cubic Sr-Zn compound SrZn13 [#226] was studied in GGA-PBEsol, where its cell volume per atom equals 15.5 Å³/atom. In experiments on it, the volume is 16.37 Å³/atom (diffraction).